{"compound": "Rh2(SeO3)3", "space_group": "P6_3/m, no. 176", "method": "r2SCAN meta-GGA", "r2SCAN gap without the coupling [eV]": 1.89}
{"compound": "C4H8N4", "space_group": "P2_1/c, no. 14", "method": "r2SCAN meta-GGA", "r2SCAN gap without the coupling [eV]": 5.22}
{"compound": "C7H8O", "space_group": "P2_1, no. 4", "method": "r2SCAN meta-GGA", "r2SCAN gap without the coupling [eV]": 4.13}
{"compound": "RaAgTeF", "space_group": "P4/nmm, no. 129", "method": "r2SCAN meta-GGA", "r2SCAN gap without the coupling [eV]": 1.86}
{"compound": "Cd2VO3(PO4)", "space_group": "Cm, no. 8", "method": "r2SCAN meta-GGA", "r2SCAN gap without the coupling [eV]": 3.24}
{"compound": "TeSe2", "space_group": "C2, no. 5", "method": "r2SCAN meta-GGA", "r2SCAN gap without the coupling [eV]": 0.77}
{"compound": "C19H17NS2", "space_group": "P-1, no. 2", "method": "r2SCAN meta-GGA", "r2SCAN gap without the coupling [eV]": 3.22}
{"compound": "NaLi2ICl6", "space_group": "P1, no. 1", "method": "r2SCAN meta-GGA", "r2SCAN gap without the coupling [eV]": 2.32}
{"compound": "AcI3", "space_group": "P6_3/m, no. 176", "method": "r2SCAN meta-GGA", "r2SCAN gap without the coupling [eV]": 3.30}
{"compound": "C16H17IN2O3", "space_group": "P-1", "method": "r2SCAN meta-GGA", "r2SCAN gap without the coupling [eV]": 3.42}
{"compound": "NaAgSnBr4", "space_group": "Imma, no. 74", "method": "r2SCAN meta-GGA", "r2SCAN gap without the coupling [eV]": 2.58}
{"compound": "Cs3Mg2Br7", "space_group": "I4/mmm, no. 139", "method": "r2SCAN meta-GGA", "r2SCAN gap without the coupling [eV]": 4.08}
{"compound": "LaBr2F", "space_group": "R3m, no. 160", "method": "r2SCAN meta-GGA", "r2SCAN gap without the coupling [eV]": 4.09}
{"compound": "Pb2(C2O4)Br2", "space_group": "C2/m", "method": "r2SCAN meta-GGA", "r2SCAN gap without the coupling [eV]": 2.97}
{"compound": "BaAgP", "space_group": "P-6m2, no. 187", "method": "r2SCAN meta-GGA", "r2SCAN gap without the coupling [eV]": 0.35}
{"compound": "CsRbNaCl3", "space_group": "P2_1/m, no. 11", "method": "r2SCAN meta-GGA", "r2SCAN gap without the coupling [eV]": 5.32}
{"compound": "Ag2CuVTe4", "space_group": "P-42m, no. 111", "method": "r2SCAN meta-GGA", "r2SCAN gap without the coupling [eV]": 0.62}
{"compound": "CdTe", "space_group": "P6_3/m, no. 176", "method": "r2SCAN meta-GGA", "r2SCAN gap without the coupling [eV]": 1.38, "experiment": "CdTe (F-43m): band gap = 1.51 eV (single crystal, 300 K, optical absorption)"}
{"compound": "C7H5NO5Pb", "space_group": "P2_1/c, no. 14", "method": "r2SCAN meta-GGA", "r2SCAN gap without the coupling [eV]": 2.74}
{"compound": "K3Tl(SeO3)2", "space_group": "P-3, no. 147", "method": "r2SCAN meta-GGA", "r2SCAN gap without the coupling [eV]": 3.63}
{"compound": "C16H6Cl2N4", "space_group": "P2_1/c, no. 14", "method": "r2SCAN meta-GGA", "r2SCAN gap without the coupling [eV]": 1.61}
{"compound": "WMo2Te6", "space_group": "P3m1", "method": "r2SCAN meta-GGA", "r2SCAN gap without the coupling [eV]": 0.94}
{"compound": "In2BP3O12", "space_group": "P6_3/m, no. 176", "method": "r2SCAN meta-GGA", "r2SCAN gap without the coupling [eV]": 4.86}
{"compound": "BaPtH4", "space_group": "Immm, no. 71", "method": "r2SCAN meta-GGA", "r2SCAN gap without the coupling [eV]": 2.45}
{"compound": "K3Li(SeO3)2", "space_group": "P-3m1", "method": "r2SCAN meta-GGA", "r2SCAN gap without the coupling [eV]": 4.55}
{"compound": "PdSi3P2", "space_group": "P1, no. 1", "method": "r2SCAN meta-GGA", "r2SCAN gap without the coupling [eV]": 0.11}
{"compound": "LiPb2YSe4", "space_group": "P2/m, no. 10", "method": "r2SCAN meta-GGA", "r2SCAN gap without the coupling [eV]": 1.31}
{"compound": "SrPb2S3", "space_group": "Immm, no. 71", "method": "r2SCAN meta-GGA", "r2SCAN gap without the coupling [eV]": 1.73}
{"compound": "Ca2InO3F", "space_group": "P4/nmm, no. 129", "method": "r2SCAN meta-GGA", "r2SCAN gap without the coupling [eV]": 2.82}
{"compound": "Mg2TiGeN4", "space_group": "Pmn2_1, no. 31", "method": "r2SCAN meta-GGA", "r2SCAN gap without the coupling [eV]": 3.07}
{"compound": "KCd4SbP2", "space_group": "R-3m, no. 166", "method": "r2SCAN meta-GGA", "r2SCAN gap without the coupling [eV]": 0.18}
{"compound": "monoclinic AlNbO4", "space_group": "C2/m, no. 12", "method": "r2SCAN meta-GGA", "r2SCAN gap without the coupling [eV]": 3.55}